DFT results

crystal	symmetry	method	Mn²⁺ photoluminescence (PL) energy [eV]
orthorhombic CaHfO3	Pnma	a hybrid's calculation of manganese's light (HSE06 ΔSCF on r2SCAN+U's structure, scaled to measurement)	2.023
F3 Mg3 N1	Pm-3m	a hybrid's calculation of manganese's light (HSE06 ΔSCF on r2SCAN+U's structure, scaled to measurement)	1.793